DFT results

BaCd2Sb2 (P-3m1) | LDA (remark: doubtful) | density of states within about 0.2 eV of the Fermi energy: 0.036 states/eV per atom
AlRu (P63/mmc), on the lattice of AlCu | vdW-DF-cx | calculated band gap E_g: 0.0 eV; vs measured: unstrained AlRu (Pm-3m): band gap 0 eV (metallic, no gap)
D022 titanium trialuminide | GGA-PBEsol | room-temperature resistivity: 10 uOhm cm; vs measured: TiAl3 (I4/mmm): resistivity 20 μΩ cm (film, approximate value)
CsCl-type ScAu | GGA-PBEsol | incompressibility: 117 GPa
fluorite-type AuIn2, +2% equibiaxial strain in (111) | r²SCAN | room-temperature resistivity: 9 uOhm cm; vs measured: unstrained AuIn2 (Fm-3m): resistivity 6.3 μΩ cm (273 K)
metallic lithium (Li) (Im-3m), relaxed from bcc | LDA | density of states within about 0.4 eV of the Fermi energy: 0.490 states/eV per atom
zinc-blende ZnS (F-43m) | GGA-PBEsol | Voigt–Reuss–Hill shear modulus: 34.95 GPa | Young's modulus (Voigt–Reuss–Hill average): 91.42 GPa | elastic constant C11: 107.5 GPa | elastic constant C12: 65.25 GPa | elastic constant C44: 48.98 GPa; vs measured: shear modulus 33 GPa (cubic, polycrystal, 293 K), Young's modulus 74.5 GPa (zinc blende), C11 98.1 GPa (zinc blende), C12 65.3 GPa (cubic, 293 K), C44 46.1 GPa (cubic, 293 K)
LiBeAs (P4/nmm) | PET-OMAD-S (machine-learned potential) | mean atomic volume: 14 Å³/atom; vs measured: volume 14.57 Å³/atom (diffraction)
B2 PdCa | r²SCAN (remark: doubtful) | electron-phonon coupling strength λ: 0.130
NiAs-type PtSn (P63/mmc), pressurized to 2 GPa | LDA | lowest zone-center optical phonon frequency (negative if imaginary): 82.45 1/cm
ordered Rb0.25Na0.75Br (Pm-3m) | r2SCAN+D3(BJ) (remark: doubtful: it includes the strain energy of another functional's geometry) | formation energy from the elements: -1.9 eV/atom
CrB-type calcium monosilicide (Cmcm), pressurized to 6 GPa | LDA (remark: doubtful) | average electron speed at the Fermi level: 3.391 10⁵ m/s